Computed values

TaHfW3 (space group I4mm) | DFT (PBEsol) (remark: doubtful) | Drude plasma frequency for light polarized along c 5.286 eV
Mg4PtCu (space group I422) | DFT (PBEsol) | elastic stiffness constant C44 35.07 GPa | Hill-averaged Poisson ratio 0.319
VWN (space group Imma) | hybrid DFT (HSE06) | theoretical energy band gap 0.0 eV
Ti₂Ge (space group P4/nmm) | DFT (r2SCAN) | ab-plane electron-phonon resistivity at room temperature 31.63 μΩ·cm | ρc (phonon-limited, 300 K) 106.6 μΩ·cm | electron-phonon coupling parameter 0.483 | mean free path of electrons at room temperature 3.257 nm
Co₄Ni (space group Immm), (100) in-plane biaxial strain of +2.4% | DFT (r2SCAN) | theoretical energy band gap 0.0 eV
WNb₃Si₃Ge (space group Pm) | DFT (r2SCAN) (remark: doubtful: differences from other cells or methods may come from unequal k-meshes, smearings or other settings) | electron-phonon coupling parameter 0.657 | mean free path of electrons at room temperature 4.002 nm
Y₂In₂Se₅S (space group Cm) | rVV10+SOC | theoretical energy band gap 0.2 eV
AgBS₂ (space group I4̄2d) | rMS-RPBEl | directionally averaged hole effective mass (harmonic mean) 0.820 m0
ScAl2N3 (space group I-4m2), +2% uniaxial strain along [001] | DFT (r2SCAN) | E_strain 2.174 meV atom⁻¹ | σ_uniaxial (tensile > 0) 3.177 GPa
Mg₅PdSn (space group P4/mmm) | DFT (r2SCAN) | N(E) within ~0.2 eV of EF 0.259 states/eV per atom
SiP (space group P3̄m1), (0001) in-plane biaxial strain of +0.5% | TASK | theoretical energy band gap 1.0 eV [experimental value: unstrained SiP (Cmc21): band gap 1.71 eV]
B₂NP (space group R3m) | DFT (PBEsol) (remark: doubtful: the gap is so narrow that the bands may be crossed or inverted) | theoretical minimum direct energy gap 1.285 eV